First-principles data

## Al2AsIn2P3 [R3m]
hybrid DFT (HSE06) results
computed min. direct gap: 1.775 eV

## Cd2Hg3Te5 [R3m], under biaxial strain of -3% in the (0001) plane
DFT (r2SCAN) results
remark: without LO-TO splitting
top zone-centre optical mode: 158 1/cm

## GeO4Zn2 [Cmmm]
DFT (PBEsol) results
atomic volume: 10 Å3/atom
experiment: GeO4Zn2 (R-3): volume = 13.41 Å³/atom (diffraction)

## Ge3Sn5 [R3m]
DFT (r2SCAN) results
remark: without LO-TO splitting
top zone-centre optical mode: 229 1/cm

## CsCl-type LiPd [Pm-3m], +3% biaxial strain in the (111) plane
hybrid DFT (HSE06) results
density of states within about 0.2 eV of the Fermi energy: 0.167 states/eV per atom
mean carrier speed at the Fermi energy: 13.74 10⁵ m/s
total energy per atom referenced to zero strain: 9.325 meV atom⁻¹
mean in-plane stress (negative in compression): 3.773 GPa

## CaF6Mn [R-3]
optB88-vdW+U+SOC results
net magnetic moment μ: 0.4 μB/atom

## Sc4S3O3 [C2]
hybrid DFT (HSE06) results
computed electronic band gap: 3.3 eV

## CsCuSe [P21/m]
MACE-MPA-0 (machine-learned potential) results
atomic volume: 38 Å3/atom

## CRh2RuY [P4/mmm]
DFT (PBEsol) results
c33: 424.6 GPa
c44: 108.7 GPa
Poisson's ratio from the Hill-averaged bulk and shear moduli: 0.301
polycrystalline longitudinal elastic wave velocity v_l: 6.142 km/s
isotropic aggregate V_S: 3.274 km/s
elastic-constant Debye temperature T_D: 452.5 K

## PbSi3 [P3m1]
DFT (PBEsol) results
remark: without LO-TO splitting
top zone-centre optical mode: 440 1/cm

## Cd2OS [I-42d]
hybrid DFT (HSE06) results
computed electronic band gap: 1.3 eV

## Al5Ti2Zr [I4/mmm]
PBEsol+DMFT results
largest persistent d-electron local moment in the paramagnet: 0.245 μB
instantaneous d-shell moment (maximum over sites): 1.653 μB
quasi-particle mass in units of the bare band mass: 1.203